Computed values

NaVO3 in P4mm was studied in r2SCAN+rVV10, where its net magnetic moment μ equals 0.00 μB per atom.
Within r2SCAN meta-GGA, Hf4InGaN2 in Pmmn is found to have a formation energy of -1.16 eV atom⁻¹.
Within r2SCAN meta-GGA, the (01-12) surface plane of Cs3Lu2Cl9 in R-3c is found to have a CO adsorption energy with the functional used in this calculation of -0.13 eV.
Zr3Ni3InSb2 in Imm2 was studied in r2SCAN meta-GGA, where its net magnetic moment μ equals 0.00 μB per atom.
Li19Ga8C48 in P-3m1 was studied in r2SCAN+rVV10, where its G equals 85 GPa and its Young's modulus of elasticity equals 206 GPa.
Within r2SCAN meta-GGA, the (010) surface plane of Pd2CuB in Cmcm is found to have a surface energy of 1.61 J/m2.
Within r2SCAN+rVV10, InZr3S6 in R-3 is found to have a calculated density of 3.70 g/cm3, an energy relative to competing phases of 38 meV/atom, a cohesive energy of the solid of 5.49 eV atom⁻¹ and a density of states at the Fermi level of 0.31 per eV per atom.
Within r2SCAN meta-GGA, NaSrCu2ScTiS6 in P21 is found to have a net magnetic moment μ of 0.00 μB per atom.
In the lab, TaSe2 (P63/mmc) shows a volume of 21.58 Å³/atom (diffraction). Within r2SCAN+rVV10, TaSe2 in C2/m is found to have a volume per atom of 22.1 Å3/atom.
Li8Mg in I4/mmm was studied in r2SCAN meta-GGA, where its formation energy equals -0.01 eV atom⁻¹.
Within r2SCAN+rVV10, NiPd2Te3Se3 in P31m is found to have a K0 of 67 GPa.
The (210) surface plane of TaNiP in Pnma was studied in RPBE, where its DFT (RPBE) adsorption energy for H* equals -0.48 eV, its DFT (RPBE) adsorption energy for S* equals -1.60 eV and its ΔE_H* − ΔE_S* (RPBE) equals 1.12 eV.
Within r2SCAN meta-GGA, Al3GeSe2 in P3m1 is found to have a net magnetic moment μ of 0.00 μB per atom.
Within r2SCAN+rVV10, ReGaSi in Fdd2 is found to have a G of 126 GPa and a Young's modulus of elasticity of 319 GPa.
pyrochlore Tl2Rh2O7 was studied in SCAN, where its max. atomic moment equals 0.47 μB, its spontaneous magnetization equals 0.18 T, its absolute value of the spin polarization at EF equals 100 % and its energy change from FM to the most stable non-FM ordering equals 36 meV per magnetic atom.
Within HSE06 hybrid DFT, AuTaO2F2 in Cmmm is found to have a calculated energy gap of 1.35 eV.
VZn in P4/nmm was studied in r2SCAN meta-GGA, where its max. atomic moment equals 1.06 μB, its spontaneous magnetization equals 0.00 T, its absolute value of the spin polarization at EF equals 0.00 % and its energy change from FM to the most stable non-FM ordering equals -25 meV per magnetic atom.
Experimentally, Mn5C2 (C2/c) has a volume of 9.66 Å³/atom (298 K, diffraction). Within r2SCAN meta-GGA, Mn5C2 in C2/c is found to have a volume per atom of 10.3 Å3/atom.
Cd5Zn(OH)S5Cl in Pm was studied in HSE06+D3, where its calculated minimum direct energy gap equals 2.41 eV and its calculated E_gap with SO coupling equals 2.39 eV.
Ir2GeSi in Pmn21 was studied in r2SCAN meta-GGA, where its formation energy equals -0.52 eV atom⁻¹.
Ge3TeSe2 in Pnma was studied in r2SCAN meta-GGA, where its G equals 13 GPa and its Young's modulus of elasticity equals 32 GPa.
Within r2SCAN meta-GGA, ThGeO in I41/amd is found to have a formation energy of -2.43 eV atom⁻¹.
Within r2SCAN meta-GGA, the (010) surface plane of Ta3NbSi2 in Cmmm is found to have a surface energy of 3.00 J/m2.
Co2B in I4/mcm was studied in r2SCAN meta-GGA, where its minimum site-exchange energy of two unlike atoms equals 3.96 eV.
Within r2SCAN meta-GGA, the (10-10) surface of Y3Zr2Sn3 in P63/mcm is found to have a work function Φ of 3.22 eV.
The (010) surface plane of VCoB3 in Cmcm (NM calculation) was studied in DFT (PBEsol), where its surface energy equals 2.85 J/m2.
CuCd2GaS4 in Cm was studied in HSE06 hybrid DFT, where its net magnetic moment μ equals 0.00 μB per atom.
Within r2SCAN meta-GGA, the (301) surface of Zr3Ni2Si3 in Pnma (no spin) is found to have a surface energy of 1.72 J/m2.
Within DFT (PBEsol), the (20-1) surface plane of Lu4Hf6Ga2N5 in C2/m is found to have a work function Φ of 3.94 eV.
The (10-13) surface plane of CaYGa4 in P6/mmm was studied in r2SCAN meta-GGA, where its surface energy equals 1.06 J/m2.
The (112) surface plane of SnGe9 in I-4m2 was studied in r2SCAN+rVV10, where its surface energy equals 1.16 J/m2.
BaB5C2N2H3 in Cmc21 was studied in HSE06 hybrid DFT, where its net magnetic moment μ equals 0.00 μB per atom.